Simulation summary

[r²SCAN+rVV10] RbCuCl₂ in I4/mcm: E_form = -1.5 eV atom⁻¹
[RPBE] Heusler Co₂FeGe in Fm3̄m, (210) surface plane: DFT (RPBE) adsorption energy for H* = -0.69 eV, DFT (RPBE) adsorption energy for N* = -0.60 eV, ΔE_H* − ΔE_N* (RPBE) = -0.09 eV
[r²SCAN+rVV10] KSmSe₂ in R3̄m: atomic volume = 30 Å3/atom
[PBEsol ΔSCF, scaled to measurement] SrAl₂Se₄ in Cccm: estimated position of the lowest-energy 4f–5d absorption of trivalent cerium = 3.19 eV
[r²SCAN+rVV10] Hf₂N₂S in P3̄m1, (011̄3) surface plane: surface energy = 1.6 J/m^2
[r²SCAN] BaRh in Pnma, (100) surface plane: vacuum work function = 1.8 eV
[VASP (HSE06)] (111)-oriented germanium with a mixed monolayer (⅓ N, ⅔ NC) under an applied strain of +0.5%: ionisation potential = 8.03 eV, electron affinity = 7.41 eV
[VASP (RPBE)] Pd₃Sn-covered Ir(111) subjected to +1.2% strain at T = 150 °C: lowest swap energy with the first subsurface layer = 0.90 eV, adsorption energy (ΔE_ads) for CO = -0.861 eV, M–CO stretching frequency of atop CO = 407 1/cm, C–O stretch frequency of on-top CO = 2059 1/cm
[GGA-PBEsol] 1.06 µm of GaP, doped to 3e16 cm⁻³: mixing enthalpy ΔH_mix relative to the binaries = 0.0 meV atom⁻¹
[VASP (PBE+U)] Ag(100)|ZnO|NiO|ZnO at +0.6% strain: electron work function = 3.76 eV, E_ordering = 51.6 meV, interfacial work of separation = 0.342 J/m^2
[VASP (mBJ)] 1.15 µm, 1×10¹⁵ cm⁻³ doped AlGaP₂ layer: breakdown voltage = 71.2 V, electron ionization threshold energy = 3.52 eV, drift velocity of electrons at the breakdown electric field = 0.647 10⁷ cm/s
[r²SCAN] C54 titanium digermanide in Fddd, (010) surface plane: vacuum work function = 4.6 eV
[PET-MAD (on structures that it relaxed, not DFT)] V₃Zn₂Al₇ in P4/mmm, (001) surface plane: dissociative adsorption barrier of gas-phase H₂ (MLIP, on MLIP-relaxed structures) = 0.00 eV, ΔE‡(H₂* dissociation, MLIP//MLIP) = 0.27 eV
[r²SCAN+rVV10] copper antimony ditelluride in P6₃mc: E_form = -0.1 eV atom⁻¹
[r²SCAN+rVV10] LuInSe₂ in R3̄m: E_form = -1.4 eV atom⁻¹
[HSE (32% exact exchange)] Se in Al48N48 at +1.8% strain: energy relative to the unstrained binaries = 5 meV per cation
[GGA-PBE] surface of H₃CO–Si(O)(O)–O–Si–OH dimer units strained to ε = +0.5%: combined strain and steric hindrance energy = -0.08 eV per dimer
[HSE] TlCu₂₇I₂₈ in P3: computed bandgap = 2.8 eV
[HSE] RhB3S3 in Cm: computed Eg^dir = 3.18 eV
[r²SCAN] LaCoGa₂Ge in I4mm: mass density = 7.24 g/cm^3, energy relative to competing phases = 47 meV atom⁻¹, cohesion energy = 4.19 eV atom⁻¹, density of states at the Fermi level = 0.59 per eV per atom
[GGA-PBEsol] Pb5Sn4Te10 in C2/m: atomic volume = 33 Å3/atom
[HSE06, with the vacuum from r²SCAN+rVV10] thallium oxychloride in R3̄m, (0001) surface plane: HSE06 E_vac − E_VBM at the most stable surface = 8.86 eV, electron affinity χ calculated with HSE06 = 6.95 eV
[HSE06, with the vacuum from r²SCAN+rVV10] Bi(IO₃)₂Br in C2, (101̄) surface plane, against: InP: ionization potential from the HSE06 hybrid functional = 7.65 eV, electron affinity χ calculated with HSE06 = 3.98 eV
[r²SCAN+rVV10] BiCdO₂Br in Cmcm: net magnetic moment μ = 0.0 Bohr magnetons per atom